First-principles data

r²SCAN run on Zr3N4 [Pnma] finished: calculated band gap = 1.42 eV [lab value: band gap = 1.8 eV (optical absorption)]